Computed values

| formula | space group | system | experiment | theory | remark | result |
|---|---|---|---|---|---|---|
| rock salt AlN with compensating vacancies on 4.17% of the cation sites and compensating vacancies on 4.17% of the N sites | - | stress-free, Al46N46 cell | - | r²SCAN+rVV10 | - | lattice constant a 4.047 Å |
| wurtzite-structure GaN containing 8.33 at.% calcium and 4.17 at.% tantalum relative to total cations | - | stress-free, one quasi-random Ga42Ca4Ta2N48 cell | - | LDA | not checked against measurements | lattice constant a 3.213 Å; lattice constant c 5.183 Å |
| polar orthorhombic (Pca21) HfO2 with Ga on 18.8% of the cation sites and compensating vacancies on 4.69% of the O sites | - | stress-free, one quasi-random Hf26Ga6O61 cell | - | PBEsol | not checked against measurements | lattice constant a 5.203 Å; lattice constant b 4.993 Å; lattice constant c 5.039 Å |
| Gd-doped layered hexagonal Al0.67Sc0.33N (4.17% of cation sites, layers held flat) | - | stress-free, one quasi-random Al30Sc16Gd2N48 cell | - | r²SCAN+rVV10 | not checked against measurements | lattice constant a 3.457 Å; lattice constant c 4.346 Å |
| wurtzite GaN with Sc on 41.7% of the cation sites | - | stress-free, one quasi-random Ga28Sc20N48 cell | - | LDA | - | lattice constant a 3.303 Å; lattice constant c 5.125 Å |
| InSb (indium antimonide) | F-43m, cubic | - | a = 6.479 Å (zincblende) | r2SCAN | - | lattice constant a 6.558 Å |
| wurtzite-structure GaN containing 4.17 at.% calcium and 4.17 at.% hafnium relative to total cations | - | stress-free, one quasi-random Ga44Ca2Hf2N48 cell | - | r²SCAN+rVV10 | not checked against measurements | lattice constant a 3.218 Å; lattice constant c 5.204 Å |
| LuAu4 | I4/m | - | - | r2SCAN | - | lattice constant a 6.702 Å; lattice constant c 4.127 Å |
| wz-AlN with a cation-site B concentration of 4.17% | - | stress-free, one quasi-random Al46B2N48 cell | - | r2SCAN | not checked against measurements | lattice constant a 3.086 Å; lattice constant c 4.946 Å |
| Hf0.5Zr0.5O2:Sc (Pca2₁, 12.5% cation-site substitution, 3.12% of O sites vacant for charge balance) | - | (111) film at 0% biaxial strain, one quasi-random Hf14Zr14Sc4O62 cell | - | PBEsol | not checked against measurements | lattice constant a 5.206 Å; lattice constant b 5.041 Å; lattice constant c 5.083 Å |
| rutile-type TiO2 with 1 Ge substituted for Ti per 8 formula units | - | stress-free, space group C2/m, the ideal rutile cell's axes a ≤ b | - | PBEsol | not checked against measurements | lattice constant a 4.576 Å; lattice constant b 4.576 Å; lattice constant c 2.936 Å; volume per formula unit 30.74 Å³; largest deviation of a cell angle from 90° 0.3 degrees |
| wurtzite Al0.75Sc0.25N co-doped with Si on 4.17% of cation sites and C on 4.17% of anion sites | - | stress-free, one quasi-random Al34Sc12Si2C2N46 cell | - | PBEsol | not checked against measurements | lattice constant a 3.228 Å; lattice constant c 4.979 Å |
| wurtzite Al0.83Sc0.17N with O on 12.5% of the anion sites and compensating vacancies on 4.17% of the cation sites | - | stress-free, one quasi-random Al38Sc8N42O6 cell | - | r2SCAN | not checked against measurements | lattice constant a 3.189 Å; lattice constant c 4.977 Å |
| polar orthorhombic (Pca21) HfO2 with Sn on 3.12% of the cation sites and uncompensated vacancies on 3.12% of the O sites | - | stress-free, one quasi-random Hf31SnO62 cell | - | r2SCAN | not checked against measurements | lattice constant a 5.254 Å; lattice constant b 5.023 Å; lattice constant c 5.066 Å |
| LaRhZn | Pnma, orthorhombic | axes b < a < c | a = 7.385, b = 4.065, c = 16.565 Å (single crystal, single-crystal X-ray diffraction, on the paper's own axes) | r2SCAN | - | lattice constant a 7.459 Å; lattice constant b 4.025 Å; lattice constant c 16.471 Å |
| layered hexagonal (held flat) GaN with Mg on 4.17% of the cation sites and Si on 4.17% of the cation sites | - | stress-free, one quasi-random Ga44Mg2Si2N48 cell | - | r²SCAN+rVV10 | not checked against measurements | lattice constant a 3.302 Å; lattice constant c 4.657 Å |